First-principles data

| Formula | Space group | Case | Method | Remark | Magnetic moment per atom [μ_B/atom] | expt. |
|---|---|---|---|---|---|---|
| cubic Mn₂Y₂O₇ | Fd3̄m | in the ferromagnetic phase | PBE | - | 0.55 | Mn2Y2O7 (Fd-3m): saturation moment per atom = 0.4818 μB (powder, 5 K, magnetization versus field) |
| trigonal SnVS₃Se | P3m1 | [112̄0]–[11̄00] shear strain: +3.6% | PBE+D3(BJ) | - | 0.17 | - |
| trigonal VGaGe₂ | P3m1 | - | PBE | doubtful | 0.02 | - |
| orthorhombic Pd₃Fe₂Mn | Pmmm | - | PBE | - | 1.77 | - |